Computed values

formula  symmetry  system  functional  remark  result  experiment
monoclinic MoNbS8TaZr  Cm, No. 8  1 + 1 superlattice  optPBE-vdW  -  density of states within about 0.4 eV of the Fermi level 0.541 states/eV per atom  -
Os8AlGa  P4/n  2 + 2 superlattice  GGA-PBEsol  -  volume 13.9 Å³ per atom  -
orthorhombic GeSiTiZr  Pmmm, No. 47  1 + 1 superlattice  DFT-LDA  -  density of states within about 0.4 eV of the Fermi level 0.573 states/eV per atom  -
tetragonal Pt2Al intermetallic  I4/mmm, No. 139  -  optPBE-vdW  -  formation energy -0.82 eV per atom  Pt2Al (Pmma): formation enthalpy = -264 kJ/mol (quoted from the de Boer 1988 and Pretorius 1991 compilations)
orthorhombic CoPt2NiAl4 intermetallic  Pmmm, No. 47  -  rVV10  -  formation energy -0.74 eV per atom  -
orthorhombic AgAuIn2 intermetallic  Pmc21, No. 26  1 + 1 superlattice  r2SCAN+SOC  doubtful: it includes the strain energy of another functional's geometry  formation energy -0.15 eV per atom  -
hexagonal AsGaHRb  P63mc, No. 186  -  GGA-PBEsol  -  computed band gap 0.95 eV  -
monoclinic AsMgSbSn  Cc, No. 9  -  PET-MAD-S 1.6+D3(BJ) (machine-learned potential)  -  bulk modulus 46 GPa  -
Mn2SSe2  -  sheet, two layers, parallel, Se over Se  HSE12s  -  magnetic moment 1.60 μB per atom  -
Ta4Al3Si3  P2/m  1 + 1 superlattice  DFT-LDA  -  density of states within about 0.4 eV of the Fermi level 0.457 states/eV per atom  -
tetragonal AlGaNiPtZr8  P422, No. 89  1 + 1 superlattice  GGA-PBEsol  -  volume 19.4 Å³ per atom  -
tetragonal V5Cu intermetallic  P4/mmm, No. 123  -  HSE  -  computed band gap 0.00 eV  -
orthorhombic Rh6CoNi intermetallic  Pmma, No. 51  2 + 2 superlattice  GGA-PBEsol  -  mean distance from Ni to its 12 nearest neighbours 2.635 Å  -
ZrTiCl4Br4  P2  1 + 1 superlattice  DFT-LDA  doubtful: it includes the strain energy of another functional's geometry  formation energy -1.76 eV per atom  -
monoclinic palladium nickel platinum silicide Pd2NiPtSi2  P21/m, No. 11  2 + 2 superlattice  r2SCAN+rVV10  -  density of states within about 0.4 eV of the Fermi level 0.190 states/eV per atom  -
monoclinic lanthanum aluminum telluride LaAlTe2  Pm, No. 6  -  GGA-PBEsol  -  hole mass (harmonic mean over directions) 0.120 m_e; shear modulus (Hill average) 35.27 GPa; Young's modulus (Hill average) 87.19 GPa; Poisson's ratio (Hill average) 0.236; longitudinal speed of sound in a polycrystal 4.055 km/s; transverse speed of sound in a polycrystal 2.383 km/s  -
cubic lutetium aluminum oxide Lu3AlO  Pm-3m, No. 221  -  r²SCAN  -  lattice constant a 4.586 Å; density 9.775 g/cm³; mean distance to the nearest neighbour 2.483 Å; mean distance from O to its 6 nearest neighbours 2.293 Å  -
Pb2SeS  R-3m  2 + 2 superlattice  r²SCAN  -  bulk modulus 55 GPa  -
tetragonal Hf2Ta2WRu intermetallic  P4/mmm, No. 123  1 + 1 superlattice  r²SCAN  -  density of states within about 0.4 eV of the Fermi level 0.892 states/eV per atom  -
orthorhombic La2Ce2Au3Ga intermetallic  Pmm2, No. 25  1 + 1 superlattice  GGA-PBEsol  -  computed band gap 0.00 eV  -
monoclinic Hf3Zr3Pt4Ni2 intermetallic  Pm, No. 6  1 + 1 superlattice  GGA-PBEsol  -  volume 17.7 Å³ per atom  -
CuCNSe  R3m  -  GGA-PBEsol  -  electron effective mass 0.47 electron masses  -
Cr4In  I4/m  -  r2SCAN-L  not the ground state; doubtful  formation energy 0.33 eV per atom  -
monoclinic strontium calcium vanadium oxide SrCaVO3  P2/m, No. 10  1 + 1 superlattice  HSE  not the ground state  mean distance from Ca to its 6 nearest neighbours 2.430 Å; mean distance from Sr to its 6 nearest neighbours 2.458 Å  -